Computed values

When vanadinite (Pb5V3O12Cl) is calculated with DFT-r2SCAN, the m_h* (ab plane) is 1.2 mₑ and the m_h* along c is 1.6 mₑ.

We ran r²SCAN+rVV10 on rhombohedral K4ScPu3S8 in R-3m, No. 166 and found that its m_h* (ab plane) is 38 mₑ.

We ran DFT-r2SCAN on tetragonal RbCuF5 in P4/mmm, No. 123 and found that its m_h* (ab plane) is 31 mₑ and its m_h* along c is 0.20 mₑ.

When triclinic C32H22As2N4O2 in P-1, No. 2 is calculated with r²SCAN+rVV10, the hole mass m_h at 3° off the b-axis is 8.0 mₑ and the effective hole mass along a direction tilted 18° from the c axis is 31 mₑ.

When monoclinic RbLiSrCl4 in P21/m, No. 11 is calculated with r²SCAN+rVV10, the m_h* (∥ b) is 0.55 mₑ, the hole effective mass at 6 degrees from the crystallographic a direction is 14 mₑ and the valence-band hole effective mass at an angle of 6° to the reciprocal axis c* is 38 mₑ.

When monoclinic K2BaCd2Te4 in C2/m, No. 12 is calculated with r²SCAN+rVV10, the m_h* along c is 0.38 mₑ, the m_h* (∥ b) is 1.0 mₑ and the m_h* normal to the bc plane is 5.0 mₑ.

When trigonal Tl2Ni3PtSe6 in P-3m1, No. 164 is calculated with DFT-r2SCAN, the m_h* (ab plane) is 1.2 mₑ and the m_h* along c is 0.31 mₑ.

We ran r²SCAN+rVV10 on Rb4Tb3BiS8 in R-3m and found that its m_h* (ab plane) is 1.1 mₑ and its m_h* along c is 9.0 mₑ.

We ran DFT-r2SCAN on tetragonal ordered Mg0.5Cd0.5S in P-4m2, No. 115 and found that its m_h* (ab plane) is 0.98 mₑ and its m_h* along c is 3.7 mₑ.

When monoclinic C13H17FO3S in P21, No. 4 is calculated with r²SCAN+rVV10, the hole effective mass along a is 6.0 mₑ and the m_h* (∥ b) is 9.3 mₑ.

When orthorhombic cadmium diarsenide in Pna21, No. 33 is calculated with r²SCAN+rVV10, the m_h* along c is 0.51 mₑ, the m_h* (∥ b) is 0.65 mₑ and the hole effective mass along a is 0.96 mₑ. When CdAs2 (I4122) is measured, the hole mass is 0.094 m_e (along c, cyclotron resonance) and the hole mass is 0.346 m_e (in the basal plane, cyclotron resonance).

When K2SrTiO4 in Pmn21 is calculated with DFT-r2SCAN, the m_h* (∥ b) is 12 mₑ, the hole effective mass along a is 15 mₑ and the m_h* along c is 35 mₑ.

When orthorhombic SrAu2SnS4 in I222, No. 23 is calculated with r²SCAN+rVV10, the m_h* along c is 0.37 mₑ, the m_h* (∥ b) is 0.58 mₑ and the hole effective mass along a is 1.8 mₑ.

We ran DFT-r2SCAN on triclinic Zn3(PO4)2·4H2O in P-1, No. 2 and found that its hole effective mass at 6 degrees from the crystallographic a direction is 4.6 mₑ, its hole effective mass along a direction 19° from [01−1] is 13 mₑ and its hole effective mass along a direction 10° from [011] is 15 mₑ.

We ran r²SCAN+rVV10 on In2Te2S in C2/m and found that its m_h* (∥ b) is 0.31 mₑ, its hole effective mass at 7 degrees from the crystallographic a direction is 1.9 mₑ and its valence-band hole effective mass at an angle of 7° to the reciprocal axis c* is 9.2 mₑ.

We ran r²SCAN+U+rVV10 on triclinic Cs2FeBr4 in P-1, No. 2 and found that its hole effective mass at 11° from the normal to the ac plane is 38 mₑ.